Simulation summary

BaSr2O3 [Immm]
functional: r2SCAN+rVV10
volume: 18.3 Å³ per atom

LiTlSe [P4/nmm, No. 129]
functional: r²SCAN
volume: 24.4 Å³ per atom

Ca$_7$Ni$_{12}$MoO$_{32}$ [P1, No. 1]
functional: r2SCAN+U
volume: 11.1 Å³ per atom

ScTiGe [I4/mmm]
functional: r²SCAN
volume: 18.7 Å³ per atom

Hf$_3$Cd$_3$O [Fd$\bar{3}$m, No. 227]
functional: r2SCAN+rVV10
volume: 17.7 Å³ per atom

Zr3CoAs2 [Pnma]
functional: r²SCAN
volume: 18.0 Å³ per atom

Cd12Zn4Se15S [R3m]
functional: r2SCAN+rVV10
volume: 26.6 Å³ per atom

VCo$_4$Ga$_3$ [I4/mmm, No. 139]
functional: r²SCAN
volume: 11.7 Å³ per atom

Y$_3$Ge$_6$N$_{11}$ [P4bm, No. 100]
functional: HSE
volume: 13.5 Å³ per atom

BaTb2NiO5 [Immm]
functional: r2SCAN+U
volume: 13.8 Å³ per atom
experiment: volume = 13.90 Å³/atom (diffraction)

CuAlTeS [Cc, No. 9]
functional: r2SCAN+rVV10
volume: 22.2 Å³ per atom

CaPdTeO6 [P-31c]
functional: r²SCAN
volume: 12.9 Å³ per atom

Al$_5$As$_3$Se$_3$ [Cm, No. 8]
functional: r²SCAN
volume: 23.9 Å³ per atom

Pd5Sn2 [Pnma]
functional: r²SCAN
volume: 16.4 Å³ per atom

Li$_3$Pd$_{13}$ [Amm2, No. 38]
functional: r²SCAN
volume: 14.5 Å³ per atom

In$_3$AsSe$_6$ [Pm, No. 6]
functional: r²SCAN
volume: 27.9 Å³ per atom

Ag$_8$Mg$_3$Ga$_4$WF$_{28}$ [P1, No. 1]
functional: r²SCAN
volume: 12.9 Å³ per atom

RhSbSe [P2$_1$3, No. 198]
functional: r²SCAN
volume: 20.1 Å³ per atom

V6MnGa [P4/mmm]
functional: r²SCAN
volume: 13.2 Å³ per atom

La2O2Te [I4/mmm], no spin
functional: r²SCAN
volume: 22.5 Å³ per atom
experiment: La2O2Te (I4/mmm): volume = 22.13 Å³/atom (diffraction)

KSrBi2 [P4/mmm]
functional: r2SCAN+rVV10
volume: 37.2 Å³ per atom

Sr$_3$Bi$_5$ [Fdd2, No. 43]
functional: r²SCAN
volume: 36.3 Å³ per atom

chalcopyrite magnesium germanium arsenide
functional: GGA-PBEsol
volume: 24.6 Å³ per atom

KZnAs [P4/nmm, No. 129]
functional: r2SCAN+rVV10
volume: 23.6 Å³ per atom
experiment: KZnAs (P63/mmc): volume = 26.43 Å³/atom (diffraction)